First-principles data

crystal; space group; system; lab value; theory; remark; result
TaNiSi; No. 166; -; -; HSE06; -; DOS near E_F (about ±0.2 eV) 0.392 states/eV per atom
InSbS; No. 8; 2D slab, 1L; -; rev-vdW-DF2; doubtful; E_vac − E_CBM 5.4 eV
TaW2Mo; Immm; -; -; PET-OMat-S (machine-learned potential); -; volume 16 Å³/atom
2H-BaNiO3; P63/mmc; Be substituting for Ni, 1 in 6; -; HSE06; -; "theoretical gap between the highest occupied and lowest unoccupied levels 1.839 eV; total magnetization of the cell 2 μ_B; maximum site-projected spin moment 0.674 μ_B"
CuGe2As3; No. 9; -; -; PET-OMAD-S (machine-learned potential); -; ΔE_f 0.0 eV/atom
Cu5GaAl2 (100) surface; No. 139; 6.3 Å thick layer; -; HSE06; doubtful; DOS near E_F (about ±0.2 eV) 0.273 states/eV per atom
RuFeIrSi (110) surface; No. 216; 8.3 Å thick layer; -; vdW-DF-cx; doubtful: it includes the strain energy of another functional's geometry; surface energy σ 2.5 J/m2
CoRu3Cu3; No. 44; -; -; r2SCAN; -; "DOS near E_F (about ±0.4 eV) 0.771 states/eV per atom; spin polarization near the Fermi level -16.65 %; maximum site-projected spin moment 1.949 μ_B"
ScRuPtSn (100) surface; No. 119; 6.4 Å thick layer; -; r2SCAN+SOC; -; DOS near E_F (about ±0.2 eV) 0.708 states/eV per atom
Co6HfZr2Si6; No. 69; -; -; HSE06; -; DOS near E_F (about ±0.4 eV) 0.295 states/eV per atom
Cu3P2O8; No. 146; -; Cu3P2O8 (P-1): ordered moment 0.68 μB (for Cu); LDA; not the ground state; maximum site-projected spin moment 0.000 μ_B
Pd8SnAs2 (100) surface; No. 2; 8.9 Å thick layer; -; PET-MAD-S 1.6 (machine-learned potential); -; surface energy σ 1.2 J/m2
Au10Zn2Bi; No. 2; Ga dopant on a Zn site (Ga_Zn) (site 1 of 2), 1 of 4 replaced; -; rev-vdW-DF2; -; DOS near E_F (about ±0.4 eV) 0.339 states/eV per atom
BaCu2Al; P63/mmc; (10-10) surface, 11.1 Å film; -; optPBE-vdW; doubtful; DOS near E_F (about ±0.2 eV) 0.496 states/eV per atom
Mg2Zr2Zn; -; (001)-oriented film, slab thickness of about 10 Å, indexed in the ordered cell, Mg atoms nearest the surface replaced with In; -; HISS+SOC; -; DOS near E_F (about ±0.2 eV) 0.813 states/eV per atom
AcAt3; -; (0001) film, about 12 Å thick; -; HSE06; -; theoretical direct gap E_g,dir 3.197 eV
Hf4ZrCN4; No. 107; neutral native C interstitial (C_i), supercell of 50 atoms; -; PBEsol; -; DOS near E_F (about ±0.4 eV) 0.257 states/eV per atom
Ta3W4Mo2 (10-10) surface; No. 164; 7.8 Å thick layer; -; HSE06; -; theoretical energy gap 0.0 eV
MnFe3Co; No. 65; -; -; PET-OMat-S (machine-learned potential); -; volume 11 Å³/atom
LaH2I; P-3m1; sheet, 1 layer; -; rev-vdW-DF2; -; ionisation energy 6.2 eV
HfZr2Cu; P4/mmm; (110) surface, 4.4 Å film; -; HSE06; -; theoretical energy gap 0.0 eV
MgZn6Te7; No. 160; neutral missing Zn atom (V_Zn) (site 5 of 6), supercell size: 42 atoms, reference: pure elements; -; vdW-DF-cx; doubtful: it includes the strain energy of another functional's geometry; formation energy 1.9 eV
Mg4IrPtSn2; No. 187; Ni dopant on an Ir site (Ni_Ir), 1 of 4 replaced; -; r2SCAN; doubtful; energy of substitution 1.1 eV
Rh3Ni; No. 139; -; -; PET-OMat-S (machine-learned potential); -; "G_VRH 121.3 GPa; VRH Young's modulus 310.3 GPa; single-crystal elastic constant C11 344.6 GPa; single-crystal elastic constant C12 183.2 GPa; single-crystal elastic constant C13 177.1 GPa; single-crystal elastic constant C33 348.4 GPa"
Y2PtSi; -; (001)-oriented film, slab thickness of about 7 Å, indexed in the ordered cell, Y atoms nearest the surface replaced with Lu; -; PBEsol; -; "average nearest-neighbour interatomic distance 2.737 Å; distance between the outermost atomic planes 5.665 Å; nearest-neighbor distance between a substituted site and the rest of the film 2.709 Å"
CrRh5; Cm; -; -; PBEsol+DMFT; -; theoretical energy gap 0.0 eV
GaAlBi2 (11-20) surface; No. 160; 6.7 Å thick layer; -; HISS; doubtful: it includes the strain energy of another functional's geometry; surface energy σ 0.5 J/m2
Mg7In2Ga2 (100) surface; No. 12; 10.3 Å thick layer; -; r2SCAN; doubtful: it includes the strain energy of another functional's geometry; surface energy σ 0.8 J/m2
Cd2SnSiP4 (100) surface; No. 82; 8.6 Å thick layer; -; r2SCAN; -; surface energy σ 0.9 J/m2
Sc2C; No. 164; Cd dopant on a Sc site (Cd_Sc), 1 of 18 replaced; -; PBEsol; -; energy of substitution 1.3 eV
Zr8Zn4In3Ga; No. 71; -; -; PBEsol; -; volume 19 Å³/atom
Gd2CuO4 (100) surface; No. 139; 7.7 Å thick layer; -; r2SCAN; -; "DOS near E_F (about ±0.2 eV) 0.136 states/eV per atom; spin polarization near the Fermi level -55.47 %; maximum site-projected spin moment 6.834 μ_B"